Simulation summary

When ordered MgSe0.75Te0.25 (Cm) is calculated with PBEsol (remark: without LO-TO splitting), the top optical phonon is 303 cm-1.
When ordered Ba0.5Sr0.5FeS3 (Fm-3m) is calculated with PBEsol (remark: without LO-TO splitting), the top optical phonon is 349 cm-1.
We ran PET-OMat-S (machine-learned potential) on Nb5In3 (Cmmm) (remark: without LO-TO splitting) and found that its top optical phonon is 222 cm-1.
When B4N2PAs (P3m1) is calculated with HSE06 (remark: without LO-TO splitting), the top optical phonon is 1064 cm-1.
We ran r2SCAN on the nickel tungsten fluoride NiWF6 (R-3) (remark: without LO-TO splitting) and found that its top optical phonon is 606 cm-1.
When intermetallic MnAl5 (P-62m) (+1% (0001) biaxial strain) is calculated with PBEsol (remark: without LO-TO splitting), the top optical phonon is 412 cm-1.
We ran HISS on InHCl (I4/mmm) (P = 2 GPa) (remark: without LO-TO splitting) and found that its top optical phonon is 4415 cm-1.
When intermetallic Zr2MoAu (P4/mmm) (+2.25% shear, axes [100] and [001]) is calculated with PBEsol (remark: doubtful: differences from other cells or methods may come from unequal k-meshes, smearings or other settings; without LO-TO splitting), the top optical phonon is 230 cm-1.
We ran PET-OMAD-S (machine-learned potential) on ordered AlP0.25As0.75 (Pm) (remark: without LO-TO splitting) and found that its top optical phonon is 403 cm-1.
When ZnTe (zinc telluride) (P6_422) is calculated with WC (remark: without LO-TO splitting), the top optical phonon is 202 cm-1. In experiments on ZnTe (F-43m), the highest zone-centre phonon is 176.8 cm⁻¹ (inelastic neutron scattering at room temperature).
We ran SevenNet-0 (machine-learned potential) on TaCo2Al (Fm-3m) (-0.75% uniaxial strain along [110]) (remark: without LO-TO splitting) and found that its top optical phonon is 239 cm-1.
When GaSb3STe5 (R3m) (at 1 GPa) is calculated with rVV10 (remark: without LO-TO splitting), the top optical phonon is 202 cm-1.
We ran PET-OMAD-S (machine-learned potential) on HgSn2Se2Te (P3m1) (remark: without LO-TO splitting) and found that its top optical phonon is 137 cm-1.
When CuAu-ordered CuAlSe2 (P-4m2) (+0.8% uniaxial strain along [110]) is calculated with r2SCAN+D3(BJ) (remark: without LO-TO splitting), the top optical phonon is 379 cm-1.
When SbAlB2P4 (Pm) (keeping the GaAlB2P4 lattice) is calculated with r2SCAN (remark: without LO-TO splitting), the top optical phonon is 723 cm-1.
We ran PET-OMat-S (machine-learned potential) on CaIr2SiGe (I4mm) (+2% (100) biaxial strain) (remark: without LO-TO splitting) and found that its top optical phonon is 367 cm-1.
When Cu2AgZn (P4/mmm) (on the lattice of Pd2AgZn) is calculated with HSE03 (remark: without LO-TO splitting), the top optical phonon is 160 cm-1.
We ran PBEsol on the titanium platinum nitride Ti3PtN (Pm-3m) (remark: without LO-TO splitting) and found that its top optical phonon is 687 cm-1.
We ran SevenNet-0 (machine-learned potential) on Tl2PtBr5F (I4mm) (remark: without LO-TO splitting) and found that its top optical phonon is 461 cm-1.
When Ag3SbO4 (P-43n) (+2% [110] uniaxial strain) is calculated with r2SCAN (remark: without LO-TO splitting), the top optical phonon is 683 cm-1.
We ran HSE06 on Ge5Si3 (R3m) (+1.2% uniaxial strain along [11-20]) (remark: without LO-TO splitting) and found that its top optical phonon is 415 cm-1.
We ran PBEsol on intermetallic MgZn8 (I4/mmm) (remark: without LO-TO splitting) and found that its top optical phonon is 256 cm-1.
When wurtzite manganese(II) oxide (P6_3mc) is calculated with PBEsol (remark: not the ground state; without LO-TO splitting), the top optical phonon is 415 cm-1. Experiment gives MnO (rhombohedrally distorted rock salt, type-II antiferromagnetic, Fm-3m) a highest zone-centre phonon of 293.6 cm⁻¹ (single crystal, 4.3 K, inelastic neutron scattering).
We ran r2SCAN on SnC5Si2 (Amm2) (remark: without LO-TO splitting) and found that its top optical phonon is 1180 cm-1.